Within GW (G₀W₀@HSE06), Ag2CdGeTeSe3 (Cm) is found to have a computed minimum direct band gap of 1.05 eV, a computed band-gap energy (incl. SOC) of 1.01 eV and a computed spin-orbit-corrected direct band-gap energy of 1.01 eV.

Within HSE, KCuVBr5 (C2/c) is found to have a computed minimum direct band gap of 1.54 eV.

Within HSE, Fe3(H2)4(PO4)2 (P-1) is found to have a computed minimum direct band gap of 3.46 eV.

BiRhSe (P2_13) was studied in GW (G₀W₀@r2SCAN), where its computed minimum direct band gap equals 0.93 eV, its computed band-gap energy (incl. SOC) equals 0.48 eV and its computed spin-orbit-corrected direct band-gap energy equals 0.86 eV.

Within G₀W₀@r2SCAN, CoSb3 skutterudite (on the r2SCAN structure) is found to have a computed minimum direct band gap of 0.62 eV. Experiment gives it a band gap of 0.23 eV (skutterudite).

Li2FeCl4 (Cmmm) was studied in HSE, where its computed minimum direct band gap equals 3.87 eV.

Within G₀W₀@PBE, KAg2SbS4 (I-42m) (on the r2SCAN+rVV10 structure) is found to have a computed minimum direct band gap of 2.29 eV.

Within evGW0, zircon-type YVO4 (on the r2SCAN structure) is found to have a computed minimum direct band gap of 5.46 eV. When it is measured, the band gap is 3.8 eV (zircon, single crystal, optical absorption and reflectance).

PaI2Br2 (Cmmm) was studied in r2SCAN+rVV10, where its computed minimum direct band gap equals 0.85 eV.

iridarsenite (IrAs2) (on the r2SCAN structure) was studied in G₀W₀@r2SCAN, plus r2SCAN's shift by spin-orbit coupling, where its computed minimum direct band gap equals 1.37 eV.

Fe3(AsO4)2(O2)4 (P-1) was studied in HSE, where its computed minimum direct band gap equals 1.12 eV.

GdYCr2O8 (I-4m2) was studied in HSE, where its computed minimum direct band gap equals 2.22 eV.

Li2ZnNpF8 (Cmmm) was studied in r²SCAN, where its computed minimum direct band gap equals 1.93 eV.

Within G₀W₀@PBE, CoP2 (P2_1/c) (on the r2SCAN structure) is found to have a computed minimum direct band gap of 0.71 eV. When CoP2 (P21/c) is measured, the band gap is 0.34 eV (powder, temperature dependence of resistivity).

Ir2S3 (Pbcn) was studied in GW (G₀W₀@r2SCAN), where its computed minimum direct band gap equals 1.47 eV, its computed band-gap energy (incl. SOC) equals 1.40 eV and its computed spin-orbit-corrected direct band-gap energy equals 1.42 eV.

Ca6ON2F3 (C2/m) was studied in HSE, where its computed minimum direct band gap equals 1.56 eV.

Within r2SCAN+rVV10, Tl2CaPaSe4 (P2/m) is found to have a computed minimum direct band gap of 0.66 eV.

Within GW (G₀W₀@r2SCAN), NdCuW2O8 (P-1) (remark: 4f levels left out) is found to have a computed minimum direct band gap of 2.87 eV, a computed band-gap energy (incl. SOC) of 2.69 eV and a computed spin-orbit-corrected direct band-gap energy of 2.82 eV.

Within GW (G₀W₀@r2SCAN), Cu2WO4 (P-1) is found to have a computed minimum direct band gap of 2.19 eV, a quasiparticle weight at the valence band maximum of 0.64, a quasiparticle renormalization factor Z at the CBM of 0.74, a computed band-gap energy (incl. SOC) of 2.13 eV and a computed spin-orbit-corrected direct band-gap energy of 2.13 eV. As measured, Cu2WO4 (P1) has a band gap of 1.97 eV (powder, diffuse reflectance).

RbUS2 (R-3m) was studied in HSE, where its computed minimum direct band gap equals 0.41 eV.

BiCuZrS4 (Imma) was studied in GW (G₀W₀@r2SCAN), where its computed minimum direct band gap equals 1.17 eV, its computed band-gap energy (incl. SOC) equals 0.92 eV and its computed spin-orbit-corrected direct band-gap energy equals 1.12 eV.

BaCu2Se2 (I4/mmm) was studied in GW (G₀W₀@r2SCAN), where its computed minimum direct band gap equals 1.40 eV, its computed band-gap energy (incl. SOC) equals 1.34 eV and its computed spin-orbit-corrected direct band-gap energy equals 1.34 eV. When BaCu2Se2 (Pnma) is measured, the band gap is 1.8 eV (powder, 295 K, diffuse reflectance).

Within GW (G₀W₀@HSE06), Cu2CdSnSe2S2 (Fmm2) is found to have a computed minimum direct band gap of 1.12 eV, a computed band-gap energy (incl. SOC) of 1.11 eV and a computed spin-orbit-corrected direct band-gap energy of 1.11 eV.

Within GW (G₀W₀@r2SCAN), FeZrF6 (Immm) is found to have a computed minimum direct band gap of 4.68 eV.